DFT results

Within GGA-PBE, NbWSi₄ in C2/m, No. 12 is found to have a formation energy from the elements of -0.41 eV/atom.

A 2D slab of CoPtBr₄ was studied in GGA-PBE, where its DOS within ~0.2 eV of E_F equals 1.120 states/eV per atom, its spin polarization near the Fermi level equals -35.10 % and its largest atomic spin magnetic moment equals 2.195 Bohr magnetons.

Within rVV10, BaCaTi2O6 in P4/mmm is found to have a volume of 12.4 Å³/atom.

PbPdCo2O4 in P2/m (+1.5% uniaxial strain along [010], other dimensions held) was studied in GGA-PBEsol, where its nearest-neighbor distance averaged over all atoms equals 1.973 Å, its min. O–1NN distance equals 1.848 Å and its first-shell O bond distance (max.) equals 2.180 Å.

LiGaS2 in Pmn21 was studied in PBE0@PBE, where its calculated bandgap equals 3.33 eV. Experiment gives LiGaS2 (Pna21) a band gap of 4.15 eV.

Within GGA-PBE, Sc₂VC₄ in Ibam, No. 72 is found to have a volume of 11.5 Å³/atom.

Within GGA-PBEsol, VNb2CN2 in P3m1 (on the lattice of VW2CN2) is found to have a ρλ along the c-axis of 29.02 10⁻¹⁶ Ω m².

Within GGA-PBEsol, TlNaH₂O₂ in Pm, No. 6 is found to have a formation energy from the elements of -1.06 eV/atom.

Within r²SCAN, Sn₂SrCaTi₄O₁₂ in I4/mmm, No. 139 (remark: doubtful: it includes the strain energy of another functional's geometry) is found to have a formation energy from the elements of -2.88 eV/atom.

InPbSe₂ in P4/mmm, No. 123 (on the lattice of InPbS2) was studied in AM05, where its DOS within ~0.2 eV of E_F equals 0.302 states/eV per atom and its average band velocity magnitude at E_F equals 6.217 10⁵ m/s.

Within r²SCAN, SrTaNb₂C₆ in Cm, No. 8 (-2.4% biaxial strain in the (010) plane) is found to have a DOS within ~0.2 eV of E_F of 0.377 states/eV per atom.

Pt₅ZnSi in P4/mmm, No. 123 was studied in MACE-MPA-0 (machine-learned potential) (remark: without LO-TO splitting), where its highest optical phonon frequency at Γ equals 349 cm^-1.

Within MACE-MPA-0 (machine-learned potential), B2 CoAl in Pm-3m is found to have a compression modulus of 190 GPa. Experiment gives it a bulk modulus of 162 GPa.

GeSiO₄ in Fmmm, No. 69 was studied in GGA-PBE (remark: doubtful), where its m_h* (harmonic average over directions) equals 1.746 m₀.

Within PET-OMAD-S (machine-learned potential), Cd2MgSe3 in P3m1 (+3% uniaxial strain along [1-100]) is found to have a volume of 27.7 Å³/atom.

Co (cobalt metal) in Fm3̄m, No. 225 was studied in DFT-LDA, where its total magnetic moment per atom equals 1.51 Bohr magnetons per atom. As measured, Co (Fm-3m) has a saturation moment per atom of 1.7 μB (close-packed cubic).